{"compound": "trigonal NbMoN2 (niobium molybdenum nitride)", "space_group": "P-3m1", "method": "PBE", "average volume per atom [Å³ per atom]": 10.5}
{"compound": "wurtzite HgS", "experimental value": "HgS (F-43m): volume 25.05 Å³/atom (diffraction)", "method": "PET-OMat-S (machine-learned potential)", "average volume per atom [Å³ per atom]": 27.0}
{"compound": "SrPbF4", "space_group": "P4/nmm", "method": "rev-vdW-DF2", "average volume per atom [Å³ per atom]": 16.5}
{"compound": "monoclinic TaPtSe4 (tantalum platinum selenide)", "space_group": "P2/m", "system": "at 1 GPa", "method": "vdW-DF", "average volume per atom [Å³ per atom]": 24.6}
{"compound": "Ba2HfPbO6", "space_group": "P4/mmm", "method": "PBE", "average volume per atom [Å³ per atom]": 15.6}
{"compound": "Ag2Pb2Fe3O6", "space_group": "C2/m", "method": "PBE+U", "average volume per atom [Å³ per atom]": 16.9}
{"compound": "rhombohedral ScAl3O6 (scandium aluminum oxide)", "space_group": "R3", "system": "-1% biaxial strain in the (0001) plane", "method": "LDA", "average volume per atom [Å³ per atom]": 8.9}
{"compound": "orthorhombic YSc3InN5 (yttrium scandium indium nitride)", "space_group": "Imm2", "method": "PBEsol", "average volume per atom [Å³ per atom]": 12.1}
{"compound": "orthorhombic Rh7Ni2Zn3C3 (rhodium nickel zinc carbide)", "space_group": "Pmma", "method": "PBE", "average volume per atom [Å³ per atom]": 12.1}
{"compound": "spinel CdIn2O4", "space_group": "Fd-3m", "experimental value": "volume 13.75 Å³/atom (diffraction)", "method": "PBE+D3", "average volume per atom [Å³ per atom]": 14.2}
{"compound": "tetragonal La-Fe-Pt-Sn compound LaFePtSn2", "space_group": "I-4m2", "method": "RPBE", "average volume per atom [Å³ per atom]": 23.8}
{"compound": "alpha-Zr", "space_group": "P63/mmc", "system": "+2% uniaxial strain along [11-20]", "experimental value": "unstrained Zr (P63/mmc): volume 23.28 Å³/atom (diffraction)", "method": "PBE", "average volume per atom [Å³ per atom]": 23.6}
{"compound": "tetragonal Ba2ZnN2 (barium zinc nitride)", "space_group": "I4/mmm", "system": "-1% biaxial strain in the (100) plane", "experimental value": "unstrained Ba2ZnN2 (I4/mmm): volume 22.51 Å³/atom (diffraction)", "method": "PBEsol", "average volume per atom [Å³ per atom]": 21.5}
{"compound": "monoclinic Mo2W2SSe7", "space_group": "Cm", "system": "-0.75% biaxial strain in the (100) plane", "method": "CHGNet 0.3.0+D3(BJ) (machine-learned potential)", "average volume per atom [Å³ per atom]": 19.4}
{"compound": "monoclinic W2MoReTe8 (tungsten molybdenum rhenium telluride)", "space_group": "Pm", "system": "at 2 GPa", "method": "PBE+D3(BJ)", "average volume per atom [Å³ per atom]": 23.6}
{"compound": "tetragonal W-Mo compound W7Mo", "space_group": "P-4m2", "method": "PBEsol", "average volume per atom [Å³ per atom]": 15.9}